First-principles data

r2SCAN with spin–orbit coupling gives PtSi3P2 (P1) (remark: The undoped crystal's own electrons and holes change the coefficient by 10 μV/K or more up to 10¹⁹ per cm³ at 900 K, and the second set's often at heavier doping and lower temperature too. Those values hang on the gap, and on giving electrons and holes the same relaxation time. r2SCAN usually makes a gap too narrow. HSE06 gives these bands a gap of 1.00 eV) a undoped Seebeck coefficient with scattering by density of states (300 K) of -586 μV/K.
r2SCAN with spin–orbit coupling predicts that FeSe2O6 (P21/c, no. 14) has an orbital moments (spins along [0.71 0 1], Fe) of 0.006 μB and an orbital moments (spins along b, Fe) of 0.014 μB.
Experiment gives ZnCu2GeS4 (I-4) a band gap of 2.07 eV (300 K, optical transmission). GW (G₀W₀@r2SCAN) gives kesterite-type ZnCu2GeS4 a calculated band gap of 1.86 eV.
r2SCAN with HSE06 band edges predicts that lanthanum substituting for calcium in TiCa4N4 (P-1, no. 2) (site 2i at 0.26 0.77 0.52, in the growth that favours it most) (remark: further charges may be stable) has a formation energy with Fermi level at valence band top (charge +1) of -1.89 eV and a formation energy with Fermi level at valence band top (charge -1) of 3.11 eV.
r2SCAN predicts that AlN (R3m, no. 160) (remark: signs depend on the cell's orientation) has a second-harmonic coefficient (d33) of 1.53 pm/V, a second-harmonic coefficient (d31) of 0.16 pm/V and a second-harmonic coefficient (d22) of 0.00 pm/V.
r2SCAN+rVV10 with dielectric-dependent hybrid r2SCAN band edges predicts that F-43m CuI(100) deposited on I-42d ZnSnAs2(100), fit 3 (remark: not checked against measurements) has a valence offset (film less substrate) of -0.22 eV and a conduction offset (film less substrate) of 2.09 eV.
r2SCAN predicts that Ir2NiSc3 (Cmmm, no. 65) has a field gradient Vzz (Ir) of -7.55 ×10²¹ V/m² and a field gradient's asymmetry (Ir) of 0.20.
r2SCAN with spin–orbit coupling gives SnCrF4 (C2/c, no. 15) an orbital moments (spins along [1 0 −0.17], Cr) of -0.012 μB.
r2SCAN+rVV10 gives InAu2BaSe4 (I222, no. 23) a field gradient Vzz (Au) of -22.9 ×10²¹ V/m² and a field gradient's asymmetry (Au) of 0.10.
r2SCAN with spin–orbit coupling gives Ni8Rh2Zn (C2/m) a magnetic anisotropy constant of 0.11 MJ/m³ and a magnetic anisotropy energy of 0.0085 meV per magnetic atom.
r2SCAN+rVV10 with HSE06 band edges gives I4mm Pb2ZrTiO6(100) [perovskite (110)] on I-42d CuGaSe2(110) (remark: this method missed its lab check) a conduction offset (film less substrate) of -0.30 eV.
HSE06 gives Sr3FeC3N3 (P-3, no. 147) a sizes of the largest moments within atomic spheres (Fe) of 1.28 μB.
r2SCAN with HSE06 band edges predicts that a phosphorus self-interstitial in Al2AsP (P-4m2, no. 115) (in the growth that favours it most) (remark: further charges may be stable) has a formation energy with Fermi level at valence band top (charge +3) of 2.11 eV and a formation energy with Fermi level at valence band top (charge +2) of 2.36 eV.
r2SCAN predicts that recoil-free γ-ray resonance absorption by gold-197 in AuPdNiTi (I-4m2, no. 119) has a quadrupole splitting (Au) of -2.03 mm/s, a field gradient Vzz (Au) of -19.1 ×10²¹ V/m² and a field gradient's asymmetry (Au) of 0.00.
r2SCAN with spin–orbit coupling gives ZnNi4Ca (P-6m2, no. 187) a magnetic anisotropy constant of -0.32 MJ/m³ and a magnetic anisotropy energy of -0.041 meV per magnetic atom.
r2SCAN+rVV10 predicts that Au2BaTe2S6 (P-1, no. 2) has a field gradient Vzz (Au) of -51.0 ×10²¹ V/m² and a field gradient's asymmetry (Au) of 0.16.